Ge5Sn3 (space group #156), -3% biaxial strain in (11-20), no Poisson relaxation by GGA-PBE => DOS near EF (about ±0.2 eV) 0.072 states/eV per atom, energy difference ΔE with respect to the unstrained lattice 21.42 meV per atom, half-trace of the in-plane stress tensor (compression negative) -4.152 GPa
In2NP (space group #156) by WC => DOS near EF (about ±0.2 eV) 0.126 states/eV per atom
Ti2PtAu (space group P4/mmm) by RPBE => DOS near EF (about ±0.2 eV) 1.328 states/eV per atom
Cu2CdZnO4 (space group #123) by GGA-PBEsol => DOS near EF (about ±0.2 eV) 0.495 states/eV per atom, G_VRH 44.42 GPa, E_Hill 122.9 GPa, stiffness matrix element C11 223.8 GPa, stiffness matrix element C12 154.2 GPa, stiffness matrix element C13 149.3 GPa
SnSeTe, sheet by GGA-PBE => DOS near EF (about ±0.2 eV) 0.696 states/eV per atom
TaMoS2Se2 (space group #156) by PBE+D3(BJ) => DOS near EF (about ±0.2 eV) 0.436 states/eV per atom
CrMoB8 (space group #12) by GGA-PBEsol => DOS near EF (about ±0.2 eV) 0.105 states/eV per atom
Nb4ZrN5 (space group #166) by GGA-PBE => DOS near EF (about ±0.2 eV) 0.464 states/eV per atom
β-FeB, +2.4% (100) biaxial strain by GGA-PBE => DOS near EF (about ±0.2 eV) 0.861 states/eV per atom, spin polarization P close to the Fermi level -72.20 %, largest local magnetic moment (spin contribution) 1.202 μB, energy difference ΔE with respect to the unstrained lattice 11.47 meV per atom, half-trace of the in-plane stress tensor (compression negative) 9.420 GPa [lab value: unstrained FeB (Pnma): ordered moment 1.1 μB (for Fe, 4 K, magnetisation)]
Al4NbRu5 (space group #83), strained +1.5% in shear between [110] and [001] by optB86b-vdW => DOS near EF (about ±0.2 eV) 0.559 states/eV per atom
Co2Ni3Cu3 (space group #99), +2% (110) biaxial strain by GGA-PBEsol (remark: doubtful: the average over energy may be far from the value at the Fermi level itself, and can even change the other way) => DOS near EF (about ±0.2 eV) 1.067 states/eV per atom
Ba2TiRuO6 (space group #123), +0.5% (100) biaxial strain by rSCAN => DOS near EF (about ±0.2 eV) 0.416 states/eV per atom
MoRu3 (space group P63/mmc), +3% biaxial strain in the (0001) plane by GGA-PBEsol => DOS near EF (about ±0.2 eV) 0.975 states/eV per atom, energy difference ΔE with respect to the unstrained lattice 44.79 meV per atom, half-trace of the in-plane stress tensor (compression negative) 15.86 GPa
ZrSe2 (space group Fm-3m) by RPBE (remark: doubtful) => DOS near EF (about ±0.2 eV) 0.414 states/eV per atom
PtNi3Ge4 (space group #146) by GGA-PBE => DOS near EF (about ±0.2 eV) 0.396 states/eV per atom
TaSi4C3Ge2 (space group #156), at 1 GPa by rVV10 => DOS near EF (about ±0.2 eV) 0.293 states/eV per atom
LiCuAl2 (space group #164) by GGA-PBEsol => DOS near EF (about ±0.2 eV) 0.284 states/eV per atom, Fermi-surface average of vF 9.271 10⁵ m/s
ZnSiN2 (space group #187), at 6 GPa by PBE+D4 => DOS near EF (about ±0.2 eV) 0.259 states/eV per atom, Fermi-surface average of vF 5.320 10⁵ m/s
RuNiPt2 (space group #123) by GGA-PBE => DOS near EF (about ±0.2 eV) 1.399 states/eV per atom, Fermi-surface average of vF 2.551 10⁵ m/s, spin polarization P close to the Fermi level -24.83 %, largest local magnetic moment (spin contribution) 0.389 μB
NbVN2 (space group P3m1), +1% biaxial strain in the (0001) plane, other dimensions held by WC => DOS near EF (about ±0.2 eV) 0.408 states/eV per atom
Li2AuBi (space group #216), at 5 GPa by GGA-PBE => DOS near EF (about ±0.2 eV) 0.112 states/eV per atom
In2GaP2Bi (space group P3m1) by DFT-LDA => DOS near EF (about ±0.2 eV) 0.033 states/eV per atom
HfPbCSn (space group #156) by GGA-PBE => DOS near EF (about ±0.2 eV) 0.664 states/eV per atom
Heusler Ni2MnSn (space group #225) by GGA-PBEsol => DOS near EF (about ±0.2 eV) 0.648 states/eV per atom, Fermi-surface average of vF 4.448 10⁵ m/s, spin polarization P close to the Fermi level -28.41 %, largest local magnetic moment (spin contribution) 3.477 μB
L21 LaCu2In by r²SCAN => DOS near EF (about ±0.2 eV) 0.366 states/eV per atom, Fermi-surface average of vF 5.865 10⁵ m/s
TiN by PBEsol+SOC => DOS near EF (about ±0.2 eV) 0.405 states/eV per atom, Fermi-surface average of vF 7.298 10⁵ m/s
CuO, isolated sheet, -1.2% in-plane uniaxial strain perpendicular to the shortest lattice vector by revPBE => DOS near EF (about ±0.2 eV) 0.442 states/eV per atom
GeSi7 (space group #146), +2.4% (0001) biaxial strain by optB88-vdW => DOS near EF (about ±0.2 eV) 0.098 states/eV per atom
MoAl (space group #65), ε_[100] = +1.5%, uniaxial by DFT-LDA => DOS near EF (about ±0.2 eV) 0.607 states/eV per atom
HfSnO2Se2 (space group Cmmm), at 16 GPa by GGA-PBEsol (remark: doubtful) => DOS near EF (about ±0.2 eV) 0.095 states/eV per atom
Sr2HfRuO6 (space group #12), +1.5% (001) biaxial strain by vdW-DF-cx => DOS near EF (about ±0.2 eV) 0.291 states/eV per atom, spin polarization P close to the Fermi level -94.26 %, largest local magnetic moment (spin contribution) 1.380 μB
CaZrMn2Co2 (space group #44), -1% (001) biaxial strain by DFT-LDA => DOS near EF (about ±0.2 eV) 1.178 states/eV per atom, spin polarization P close to the Fermi level -5.69 %, largest local magnetic moment (spin contribution) 1.374 μB